With MACE-MPA-0 (machine-learned potential), we obtain for tetragonal NbO6ScSn2 (#123) a volume per atom of 13.9 Å³/atom.
Calculations on monoclinic HfO6RuSr2 (#12) with MACE-MPA-0 (machine-learned potential) yield a volume per atom of 13.3 Å³/atom.
Calculations on tetragonal O4TiZr (#115) (at 6 GPa) with DFT (PBEsol) yield a volume per atom of 10.1 Å³/atom.
Calculations on cubic LiRu2W (#225) with r2SCAN meta-GGA yield a volume per atom of 13.6 Å³/atom.
With SevenNet-0 (machine-learned potential), we obtain for monoclinic CdMg5O6 (#12) a volume per atom of 10.3 Å³/atom.
Calculations on orthorhombic Nb3O8Ti (#71) (-2% biaxial strain in the (001) plane) with CHGNet 0.3.0 (machine-learned potential) yield a volume per atom of 11.6 Å³/atom.
With DFT (PBEsol), we obtain for monoclinic Ge3NbSi3Ta2 (#5) (+1% uniaxial strain along [100]) a volume per atom of 15.2 Å³/atom.
With r2SCAN meta-GGA, we obtain for β-LiPb (#221) (-3.6% uniaxial strain along [110]) a volume per atom of 21.7 Å³/atom. Experiment gives unstrained LiPb (Pm-3m) a volume of 21.84 Å³/atom (diffraction).
Calculations on rhombohedral As4Ga3In2Sb (#160) with DFT (PBEsol) yield a volume per atom of 26.1 Å³/atom.
With r2SCAN meta-GGA, we obtain for tetragonal C2TaTi (#123) a volume per atom of 10.7 Å³/atom.
Calculations on hexagonal Ge3N8Sn3 (#174) with DFT (PBEsol) (remark: doubtful) yield a volume per atom of 14.4 Å³/atom.
With DFT (PBE), we obtain for NiAs-type SnCu (P63/mmc) (+2.25% uniaxial strain along [0001]) a volume per atom of 19.6 Å³/atom. As measured, unstrained SnCu (P63/mmc) has a volume of 19.33 Å³/atom (diffraction).
With SevenNet-0 (machine-learned potential), we obtain for tetragonal Ba2O6PbTi (#123) a volume per atom of 14.8 Å³/atom.
Calculations on orthorhombic InLuNi2Y (#38) (+2% biaxial strain in the (100) plane) with DFT (PBEsol) yield a volume per atom of 19.5 Å³/atom.
Calculations on antiperovskite Ca3OPb with MACE-MPA-0 (machine-learned potential) yield a volume per atom of 23.6 Å³/atom. Experiment gives it a volume of 22.77 Å³/atom (diffraction).
With PET-OMat-S (machine-learned potential), we obtain for Al2CoO4 spinel (-1.2% uniaxial strain along [110]) a volume per atom of 9.7 Å³/atom.
Calculations on Li2FeCoO4 (C2/m) with PET-OMat-S (machine-learned potential) yield a volume per atom of 8.8 Å³/atom.
Calculations on tetragonal O4TiV (#109) with DFT (PBEsol) yield a volume per atom of 10.0 Å³/atom.
Calculations on hexagonal GaZn5 (#187) (-3% uniaxial strain along [1-100]) with DFT (PBEsol) yield a volume per atom of 14.7 Å³/atom.
With DFT (PBE), we obtain for In2O3 (P-421c) a volume per atom of 16.2 Å³/atom. In experiments on In2O3 (R-3c), the volume is 12.61 Å³/atom (diffraction).
Calculations on orthorhombic Ca2Ni3O5 (#71) with DFT (PBE) yield a volume per atom of 11.3 Å³/atom.
Calculations on orthorhombic La2NbSc (#25) with DFT-LDA yield a volume per atom of 24.5 Å³/atom.
Calculations on monoclinic CdMg3O6Zn2 (#6) (-2.4% uniaxial strain along [010]) with DFT (PBEsol) yield a volume per atom of 12.4 Å³/atom.
Calculations on trigonal CdMgTe2 (#156) with DFT (PBE) yield a volume per atom of 35.1 Å³/atom.